L10 AuCu (P4/mmm), (1 1 0)-oriented surface, slab thickness = 8.0 Å / RPBE / theoretical band gap: 0.0 eV
In5P2AsSb2 (Cm) / PBE+D3(BJ) / theoretical band gap: 0.0 eV
Rb4HCl3 (P4/mmm) / HSE06@PBE / theoretical band gap: 4.3 eV
Cd2HgS2Se (Cm), (0 1 0)-oriented surface, slab thickness = 8.3 Å / HSE06@PBE / theoretical band gap: 2.0 eV
Al5GaP6 (P31m) / DFT-PBEsol / theoretical band gap: 1.6 eV
WTiNbVO8 (Pm) / DFT-PBE / theoretical band gap: 0.0 eV
YInSc2N4 (Pmm2) / DFT (LDA) / theoretical band gap: 0.6 eV
Zn2SSe (R3m), (11-20)-oriented surface, slab thickness = 7.9 Å / HSE06@PBE / theoretical band gap: 3.1 eV
HfSnSe2S2 (Cm) / vdW-DF-cx / theoretical band gap: 0.6 eV
rock-salt NbC (Fm-3m), (001) surface, 13.5 Å film / DFT-PBEsol / theoretical band gap: 0.0 eV [measured: bulk NbC (Fm-3m): band gap = 0 eV (a metal, no gap)]
β-AlGaO3 / HSE06@PBE / theoretical band gap: 5.2 eV [measured: AlGaO3 (alloy, R-3c): band gap = 6.45 eV (film, XPS energy-loss onset)]
CaAsTe3 (R-3), sheet, 2 layers / DFT (LDA) / theoretical band gap: 0.7 eV
Li2CuTeS3I (Cm) / DFT-HSE06 / theoretical band gap: 2.2 eV
Pb2SeS (P4/mmm) / AM05 / theoretical band gap: 0.4 eV [measured: PbS0.5Se0.5 (alloy, Fm-3m): band gap = 0.33 eV (300 K)]
CsCl-type CsH (Pm-3m) / DFT-HSE06 / theoretical band gap: 3.5 eV [measured: CsH (Fm-3m): band gap = 4.4 eV (at zero pressure)]
Ge2Si3 (C2/m), (1 0 0)-oriented surface, hydrogen-terminated film, 17.1 Å thick / HSE06@PBE / theoretical band gap: 1.5 eV
rucklidgeite (PbBi2Te4), 2D slab, thickness 1 layer / rev-vdW-DF2 / theoretical band gap: 1.0 eV [measured: PbBi2Te4 (R-3m): band gap = 0.23 eV (an indirect gap, at 17 K, by angle-resolved photoemission, on a single crystal)]
Ga3PAs2 (P63mc), (10-10)-oriented surface, slab thickness = 10.2 Å / HSE06@PBE / theoretical band gap: 1.7 eV
Sr2Ir3O8 (R-3m) / DFT-PBEsol / theoretical band gap: 0.0 eV
4H-SnS2, 2D slab, 3L / HSE06@PBE / theoretical band gap: 2.1 eV [measured: bulk SnS2 (4-layer polytype, P63mc): band gap = 2.22 eV (optical absorption)]
Sr3Fe2O5 (Immm), (0 1 0)-oriented surface, slab thickness = 7.6 Å / DFT-PBEsol / theoretical band gap: 0.0 eV
ScSn3 (P63/mmc), (0001)-oriented surface, slab thickness = 5.6 Å / vdW-DF-cx / theoretical band gap: 0.0 eV
orthorhombic tridymite (SiO2) (C2221) / DFT-PBE / theoretical band gap: 5.5 eV [measured: SiO2 (phase not stated): band gap = 9.0 eV (indirect)]
InGaAlAs3 (P3m1), (11-20)-oriented surface, slab thickness = 8.3 Å / DFT-HSE06 / theoretical band gap: 1.8 eV